Calculated properties

Task: estimate the r2SCAN meta-GGA result for HgMg<sub>4</sub>S<sub>2</sub>Te<sub>3</sub> in No. 160.
Answer: density 4.207 g/cm³, mean distance to the nearest neighbour 2.601 Å, lattice constant a 4.360 Å, lattice constant c 53.57 Å and mean distance from the Mg site to its 4 nearest neighbours 2.654 Å

Task: estimate the r2SCAN meta-GGA result for MgLa<sub>2</sub>SiO<sub>6</sub> in No. 12.
Answer: density 6.400 g/cm³, mean distance to the nearest neighbour 1.955 Å, lattice constant a 9.322 Å, lattice constant b 5.379 Å, lattice constant c 5.408 Å and β of the conventional cell 125.4 °

Task: estimate the r2SCAN meta-GGA result for CdGeAsP in I212121.
Answer: density 5.072 g/cm³, mean distance to the nearest neighbour 2.428 Å, lattice constant a 5.824 Å, lattice constant b 5.906 Å, lattice constant c 11.08 Å and mean distance from P to its 4 nearest neighbours 2.465 Å

Task: estimate the r2SCAN meta-GGA result for Heusler TiCo<sub>2</sub>Al in No. 225.
Answer: density 6.563 g/cm³, mean distance to the nearest neighbour 2.511 Å, lattice constant a 5.799 Å and mean distance from the Co site to its 8 nearest neighbours 2.511 Å
As measured, TiCo2Al (Fm-3m) has a = 5.847 Å.

Task: estimate the HSE06 hybrid DFT result for Sr<sub>2</sub>SnPbO<sub>6</sub> in No. 8.
Answer: density 6.369 g/cm³, mean distance to the nearest neighbour 2.133 Å, lattice constant a 11.89 Å, lattice constant b 3.917 Å, lattice constant c 6.713 Å and β of the conventional cell 95.09 °

Task: estimate the r2SCAN meta-GGA result for YPtGe<sub>3</sub> in No. 107.
Answer: density 8.576 g/cm³, mean distance to the nearest neighbour 2.592 Å, lattice constant a 4.453 Å, lattice constant c 9.803 Å and mean distance from the Y site to its 17 nearest neighbours 3.350 Å

Task: estimate the r2SCAN meta-GGA result for PbMgSSe in No. 115.
Answer: density 4.662 g/cm³, mean distance to the nearest neighbour 2.619 Å, lattice constant a 4.343 Å, lattice constant c 12.94 Å and mean distance from the Pb site to its 4 nearest neighbours 2.893 Å

Task: estimate the r2SCAN meta-GGA result for Al<sub>5</sub>B<sub>2</sub>P<sub>2</sub>N<sub>5</sub> in No. 160.
Answer: density 3.095 g/cm³, mean distance to the nearest neighbour 1.843 Å, lattice constant a 3.098 Å, lattice constant c 55.85 Å and mean distance from the N site to its first shell of neighbours 1.849 Å

Task: estimate the r2SCAN meta-GGA result for Ta<sub>2</sub>GeP in No. 7.
Answer: density 11.59 g/cm³, mean distance to the nearest neighbour 2.544 Å, lattice constant a 4.817 Å, lattice constant b 4.812 Å, lattice constant c 6.237 Å and β of the conventional cell 112.6 °

Task: estimate the r2SCAN meta-GGA result for Au<sub>3</sub>Al in No. 194.
Answer: density 15.31 g/cm³, mean distance to the nearest neighbour 2.823 Å, lattice constant a 5.797 Å, lattice constant c 4.605 Å and mean distance from the Au site to its 12 nearest neighbours 2.877 Å

Task: estimate the r2SCAN+D3(BJ) result for YBr<sub>2</sub>Cl in No. 1.
Answer: density 3.527 g/cm³, mean distance to the nearest neighbour 2.718 Å, lattice constant a 6.960 Å, lattice constant b 7.024 Å, lattice constant c 7.470 Å and mean distance from the Y site to its 6 nearest neighbours 2.745 Å

Task: estimate the r2SCAN meta-GGA result for Cd<sub>2</sub>Sn<sub>2</sub>As<sub>2</sub>BiSb in No. 5.
Answer: density 6.079 g/cm³, mean distance to the nearest neighbour 2.712 Å, lattice constant a 14.21 Å, lattice constant b 6.302 Å, lattice constant c 6.456 Å and β of the conventional cell 117.0 °

Task: estimate the r2SCAN meta-GGA result for ZrSc<sub>3</sub>Au<sub>4</sub> in No. 107.
Answer: density 10.42 g/cm³, mean distance to the nearest neighbour 2.814 Å, lattice constant a 5.132 Å, lattice constant c 12.27 Å, mean distance from Zr to its 14 nearest neighbours 3.217 Å and mean distance from Sc to its 14 nearest neighbours 3.217 Å

Q: What does r2SCAN meta-GGA give for HfTiMoPt in P4mm?
A: The density is 12.75 g/cm³, the mean distance to the nearest neighbour is 2.766 Å, the lattice constant a is 3.258 Å, the lattice constant c is 6.348 Å and the mean distance from the Pt site to its 14 nearest neighbours is 2.998 Å.

Q: What does r2SCAN meta-GGA give for Cd2Mg2STeSe2 in Amm2?
A: The density is 4.345 g/cm³, the mean distance to the nearest neighbour is 2.572 Å, the lattice constant a is 4.304 Å, the lattice constant b is 8.633 Å, the lattice constant c is 12.16 Å and the mean distance from Se to its 4 nearest neighbours is 2.628 Å.

Q: What does r2SCAN meta-GGA give for ordered Mg<sub>0.75</sub>Cd<sub>0.25</sub>S in No. 215?
A: The density is 2.791 g/cm³, the mean distance to the nearest neighbour is 2.464 Å, the lattice constant a is 5.714 Å, the mean distance from Mg to its 4 nearest neighbours is 2.453 Å and the mean distance from Cd to its 4 nearest neighbours is 2.541 Å.

Q: What does r2SCAN+rVV10 give for KHI<sub>2</sub> in No. 15?
A: The density is 3.256 g/cm³, the mean distance to the nearest neighbour is 2.209 Å, the lattice constant a is 10.80 Å, the lattice constant b is 5.922 Å, the lattice constant c is 10.37 Å and the β of the conventional cell is 115.3 °.

Task: estimate the DFT (PBEsol) result for Ag2AlBTeSe3 in P1.
Answer: density 5.747 g/cm³, mean distance to the nearest neighbour 2.272 Å, lattice constant a 5.751 Å, lattice constant b 5.959 Å, lattice constant c 6.554 Å and mean distance from Se to its nearest neighbour 2.070 Å

Task: estimate the r2SCAN meta-GGA result for RuRh3Sn8 in P422.
Answer: density 9.570 g/cm³, mean distance to the nearest neighbour 2.787 Å, lattice constant a 6.427 Å, lattice constant c 5.711 Å, mean distance from Ru to its 10 nearest neighbours 2.796 Å and mean distance from Rh to its 10 nearest neighbours 2.815 Å

Task: estimate the r2SCAN meta-GGA result for Cd<sub>2</sub>C<sub>3</sub> in No. 12.
Answer: density 5.772 g/cm³, mean distance to the nearest neighbour 1.705 Å, lattice constant a 6.781 Å, lattice constant b 3.960 Å, lattice constant c 6.129 Å and β of the conventional cell 114.2 °

Task: estimate the r2SCAN+rVV10 result for ZnGeO3 in Pmma.
Answer: density 5.379 g/cm³, mean distance to the nearest neighbour 1.797 Å, lattice constant b 2.990 Å and mean distance from the Zn site to its 4 nearest neighbours 1.978 Å

Q: What does r2SCAN meta-GGA give for Sc<sub>5</sub>Ir in No. 12?
A: The density is 5.205 g/cm³, the mean distance to the nearest neighbour is 2.824 Å, the lattice constant a is 11.17 Å, the lattice constant b is 3.359 Å, the lattice constant c is 7.646 Å and the β of the conventional cell is 111.9 °.

Q: What does DFT (PBEsol) give for CaAuP in No. 63?
A: The density is 7.326 g/cm³, the mean distance to the nearest neighbour is 2.671 Å and the mean distance from P to its 3 nearest neighbours is 2.444 Å.

Task: estimate the r2SCAN meta-GGA result for LaNiPdAs<sub>2</sub> in No. 22.
Answer: density 8.158 g/cm³, mean distance to the nearest neighbour 2.630 Å, mean distance from Ni to its 4 nearest neighbours 2.469 Å and mean distance from Pd to its 4 nearest neighbours 2.469 Å